First-principles data

According to HSE12, In₂Te₅(II) has a calculated bandgap energy of 1.22 eV.
According to HSEsol, monoclinic Ge₂SbTe₄(1 1 0) surface [C2/m, #12] (3.9 Å film) has a WF of 4.83 eV.
According to HSE, neutral carbon in an interstitial position in tetragonal Nb₅Pd₂ [I4/mmm, #139] (35-atom cell, Nb-rich) (remark: doubtful: it includes the strain energy of another functional's geometry) has an E_form of -0.91 eV.
At the r²SCAN level, tetragonal Ta₃Si₄ [I4/mmm, #139] shows a cell volume per atom of 15.2 A^3/atom.
At the r2SCAN+rVV10 level, Sb substituting for Si in SnSiGe2 [Amm2] (1 in 8) (remark: doubtful) shows a substitutional energy of 0.62 eV.
At the SevenNet-l3i5 (machine-learned potential) level, monoclinic Sr₄Ca₃Zn₂(0 1 0) surface [C2/m, #12] (4.2 Å film) shows a specific surface energy of 0.27 J m-2.
According to r2SCAN+D3(BJ), a nitrogen dopant on a sulfur site (site 1 of 3) in monoclinic Ta₄MoS₃Se₇ [Cm, #8] (1 in 9) has a cell length a of 5.844 Å, a unit-cell parameter b of 3.370 Å, a c of 31.75 Å, a doped-site bond distance d_avg, averaged over the 3 nearest neighbours of 2.041 Å and a lattice volume change on a per-atom basis of -0.252 %.
According to PET-OMat-S (machine-learned potential), rhombohedral BaCuZn₂ [R3m, #160] has an E_form of -0.17 eV/atom.
As measured, bulk TaTe2 (C2/m) has a band gap of 0 eV (metallic, no gap). According to HSE06+D3(BJ), a free-standing 2D crystal of hexagonal TaTe₂ [P6̄m2, #187] (2 layers) has a calculated bandgap energy of 0.00 eV.
At the r²SCAN level, Cd2SSe [P3m1] shows a cell length a of 4.254 Å and a c of 13.87 Å.
According to HSE, tetragonal CsAgBr₃ [I4/mmm, #139] has a calculated bandgap energy of 0.00 eV.
According to HLE17, a free-standing 2D crystal of trigonal SnP₂O₆F₂ [P3̄, #147] (2 layers) has an IP of 10.84 eV.
At the r²SCAN level, monoclinic Mo₅Ag [C2/m, #12] shows a cell volume per atom of 15.9 A^3/atom.
According to HSE, tetragonal Cu₄Ge [P4/nbm, #125] has a near-Fermi-level density of states (DOS, window half-width ≈ 0.4 eV) of 0.198 states/eV per atom.
According to r²SCAN, tetragonal TaWGe₂Si₂ [P4/mmm, #123] has a near-Fermi-level density of states (DOS, window half-width ≈ 0.2 eV) of 0.221 states/eV per atom.
According to GGA-PBEsol, the (001) surface of BaSn2O3 [Imma] (15.4 Å film) has a calculated direct gap Eg,dir of 0.984 eV.
At the HSE level, orthorhombic HgZn₂Te₃ [Imm2, #44] shows a calculated bandgap energy of 1.27 eV.
At the PET-MAD-S 1.6 (machine-learned potential) level, monoclinic Ba₄Sr₃Ca₂ [C2/m, #12] shows a lowest Γ-point phonon frequency excluding acoustic modes (imaginary reported as negative) of 36.86 cm^-1.
At the BEEF-vdW level, tetragonal Fe₂CoNi₄(1 1 0) surface [I4/mmm, #139] (8.7 Å film) shows a near-Fermi-level density of states (DOS, window half-width ≈ 0.2 eV) of 1.302 states/eV per atom, a spin polarization near EF of -71.53 % and a highest spin magnetic moment among all atomic sites of 2.967 Bohr magnetons.
At the r²SCAN level, a neutral vacant aluminum site (site 4 of 4) in tetragonal ScHf₂Al₉ [P4/mmm, #123] (24-atom cell) shows a mean outward NN displacement Δr around the defect of -0.014 Å and a largest atomic shift in the host crystal of 0.104 Å.
Measurements on undoped ScNbO4 (monoclinic wolframite-type, P2/c) find a band gap of 4.8 eV (powder, UV-vis diffuse reflectance). At the GGA-PBEsol level, a zinc dopant on a niobium site in monoclinic wolframite ScNbO₄ (1 in 4) shows a calculated largest gap near EF of 3.019 eV and a calculated electronic gap between occupied and empty levels of 0.000 eV.
According to r²SCAN, triclinic Ga₅AlP₅As [P1, #1] has a calculated largest gap near EF of 0.856 eV and a calculated electronic gap between occupied and empty levels of 0.856 eV.
According to SevenNet-l3i5 (machine-learned potential), SrAg2Te2 [P-3m1] has a cell volume per atom of 30.0 A^3/atom.
At the HSE level, tetragonal Mn₄FePtNi₄(1 1 0) surface [P4/m, #83] (14.1 Å film) (remark: doubtful: it includes the strain energy of another functional's geometry) shows a specific surface energy of 1.80 J m-2.
At the r²SCAN level, monoclinic Y₈Co₃CuS₄ [Cm, #8] shows a Cu–neighbour distance averaged over the 2 closest atoms of 2.499 Å and a Co–neighbour distance averaged over the 2 closest atoms of 2.345 Å.
According to r2SCAN+D3(BJ), an antimony dopant on a selenium site in monoclinic NbSeI₃ [C2/c, #15] (1 in 8) has a calculated largest gap near EF of 0.513 eV and a calculated electronic gap between occupied and empty levels of 0.513 eV.
According to HSE12s, a free-standing 2D crystal of monoclinic PdSnSe₃ [P2₁/m, #11] (2 layers) has a WF of 5.30 eV.
Measurements on undoped KTa0.5Nb0.5O3 (alloy) find a band gap of 3.6 eV. At the r2SCAN+D3(BJ) level, a zirconium dopant on a niobium site in monoclinic K₂TaNbO₆ [Cm, #8] (1 in 4) (remark: doubtful: the moment doesn't fit the electron count, so bands are partly filled on this k-mesh) shows a calculated largest gap near EF of 2.699 eV and a calculated electronic gap between occupied and empty levels of 0.000 eV.
According to r²SCAN, the (11-20) surface of Nb4InB2P [P-6m2] (4.9 Å film) has a specific surface energy of 2.65 J m-2.
At the r²SCAN level, the (100) surface of Nb5V [C2/m] (14.5 Å film) shows a calculated bandgap energy of 0.00 eV.
According to GGA-PBEsol, Ta2CuPtPd12 [I4/mmm] has a ΘD (elastic) of 335.4 K.
At the vdW-DF-cx level, tetragonal BaSrTi₂O₆ [P4mm, #99] (remark: doubtful) shows a mh* (harmonic average over directions) of 1.175 mₑ.